First-principles data

Within DFT (PBEsol), CdS2Sn [P4/mmm, #123] (remark: without LO-TO splitting) is found to have a highest phonon wavenumber at q = 0 (without LO–TO splitting) of 200 cm⁻¹.
BaCl6Cs2Pb [P4/mmm, #123] (at 4 GPa) was studied in DFT (PBE), where its directional harmonic mean hole mass ⟨1/m_h*⟩⁻¹ equals 0.281 m₀.
Within r2SCAN meta-GGA, cassiterite (tin(IV) oxide) (at 5 GPa) (remark: without LO-TO splitting) is found to have a highest phonon wavenumber at q = 0 (without LO–TO splitting) of 793 cm⁻¹. As measured, SnO2 (P42/mnm) at ambient pressure has a highest zone-centre phonon of 781 cm⁻¹ (Raman).
Ti4CN3 [Cmmm] (-2% biaxial strain in the (001) plane) was studied in r2SCAN meta-GGA, where its density of states within about 0.2 eV of the Fermi energy equals 0.351 states/eV per atom, its E_strain equals 16.03 meV per atom and its average in-plane stress (tensile positive) equals -13.26 GPa.
IrNi2PtSi4 [Pm, #6] was studied in DFT (PBEsol), where its mean distance d_avg of the 10 nearest atoms from the Pt site equals 2.599 Å.
Within DFT (PBE), TiNbSi2 [Immm] (-3.6% uniaxial strain along [010]) is found to have a calculated bandgap of 0.00 eV.
4H-Ge [P63/mmc] was studied in Tersoff (force field), where its C44 equals 53.62 GPa, its ν_H equals 0.195, its hardness (Vickers, empirical estimate) equals 8.769 GPa, its polycrystalline P-wave velocity equals 5.362 km s⁻¹, its transverse wave speed c_T in a polycrystalline solid equals 3.301 km s⁻¹ and its Θ_D (elastic) equals 383.4 K. As measured, Ge (Fd-3m) has a Poisson's ratio of 0.207 (isotropic average of measured elastic constants), a Vickers hardness of 8 GPa, a longitudinal speed of sound of 5.18 km/s (293 K) and a transverse speed of sound of 3.18 km/s (298 K, quasi-isotropic). As measured, Ge (phase not stated) has a Debye temperature of 373 K (calorimetric, crystalline).
Within SevenNet-l3i5 (machine-learned potential), Fe2Si2Zr [I4/mmm, #139] is found to have a volume per atom of 13.8 Å^3/atom.
O8SiTiZr2 [C2/m, #12] was studied in DFT (PBEsol), where its crystal density equals 4.925 g/cm³, its average nearest-neighbour interatomic distance equals 1.884 Å, its lattice constant a equals 9.201 Å, its lattice parameter b equals 6.100 Å, its c equals 4.643 Å and its conventional-cell β equals 90.71 degrees.
Within r2SCAN meta-GGA, LiLa2FeO6 [R-3] (+2.4% biaxial strain in the (0001) plane) is found to have a m_e* of 1.61 m₀.
Within PBEsol+D3, a 2D sheet of bismuth(III) chloride (BiCl3) (under an in-plane biaxial strain of -2.4%) is found to have an electron affinity χ of 4.17 eV.
Within DFT (PBEsol), CdCu3S2Se2 [P3m1] is found to have a ΔH_f of -0.20 eV/atom.
Hf2O6SnSr [P4/mmm, #123] was studied in DFT-LDA, where its directional harmonic mean hole mass ⟨1/m_h*⟩⁻¹ equals 0.484 m₀.
Within r2SCAN meta-GGA, Cs2N2TeZn3 [P6/mmm, #191] is found to have a calculated direct gap E_g,dir of 0.700 eV.
Within r2SCAN meta-GGA, L12 Fe3Pt [Pm-3m] (+2% biaxial strain in the (001) plane, other dimensions held) (remark: without LO-TO splitting) is found to have a highest phonon wavenumber at q = 0 (without LO–TO splitting) of 252 cm⁻¹.
CSi3 [R-3m] was studied in revTPSS, where its volume per atom equals 15.2 Å^3/atom.